Computed values

## Ba3InS4Cl (I4/mcm, No. 140)
r2SCAN results
mean atomic volume: 28.8 Å^3/atom
measured: volume 27.93 Å³/atom (296 K, diffraction)

## pyrite FeS2 (Pa-3, No. 205)
r2SCAN+D3 results
mean atomic volume: 12.9 Å^3/atom
measured: volume 13.24 Å³/atom (diffraction)